Computed values

Task: estimate the r²SCAN result for AsLa₂N₂ [I4/mmm, tetragonal] (at 2 GPa) (remark: doubtful).
Answer: near-Fermi-level density of states (DOS, window half-width ≈ 0.2 eV) 0.842 states/eV per atom

Q: What does CHGNet 0.3.0 (machine-learned potential) give for VTaO4 [P-4m2] (remark: without LO-TO splitting)?
A: The highest-frequency Γ mode without LO–TO splitting is 592 cm^-1.

Task: estimate the r²SCAN result for Au₂PPbSb [Amm2, orthorhombic].
Answer: near-Fermi-level density of states (DOS, window half-width ≈ 0.2 eV) 0.383 states/eV per atom

Task: estimate the GGA-PBE result for Al₂CuTa [I4/mmm, tetragonal] (+3.38% shear strain between [100] and [001]).
Answer: average nearest-neighbor distance ⟨d_NN⟩ 2.693 Å, shortest Cu–X distance (X in the first shell) 2.697 Å and maximum first-shell Cu–neighbour separation r_max 2.924 Å

Q: What does SevenNet-l3i5 (machine-learned potential) give for willemite-II silicon nitride?
A: The E_f is -1.04 eV/atom.
Experimentally, Si3N4 (P63) has a formation enthalpy of -828 kJ/mol, or -1.226 eV/atom (powder, 298.15 K, fluorine combustion calorimetry).

Q: What does MS2 give for cubic perovskite lead metastannate (at 6 GPa)?
A: The electron band mass is 0.27 m_e.

Q: What does LDA (VWN) give for ordered W₀.₅Mo₀.₅S₂ [P6̄m2, hexagonal] (-2.4% biaxial strain in the (0001) plane)?
A: The directional harmonic mean hole mass ⟨1/m_h*⟩⁻¹ is 0.794 m_e.

Q: What does r²SCAN give for LuSi2 [P6/mmm] (+1.5% biaxial strain in the (0001) plane)?
A: The volume per atom is 18.4 Å^3/atom.
Experiment gives unstrained LuSi2 (P6/mmm) a volume of 16.31 Å³/atom (diffraction).

Task: estimate the GGA-PBE result for Ba2SbNbO6 [Amm2].
Answer: computed E_g (direct) 0.943 eV

Q: What does B3PW91 give for Cd3HgS4 [P3m1] (on the lattice of Cd3HgSe4)?
A: The computed E_g (direct) is 1.435 eV.

Q: What does MACE-MPA-0 (machine-learned potential) give for GeHfN₄Pb₂ [Cm, monoclinic] (+2% uniaxial strain along [100])?
A: The volume per atom is 17.1 Å^3/atom.

Q: What does WC give for β-gallium (remark: doubtful: it includes the strain energy of another functional's geometry)?
A: The structural energy difference relative to the I4̄3d form is -2.43 meV atom⁻¹.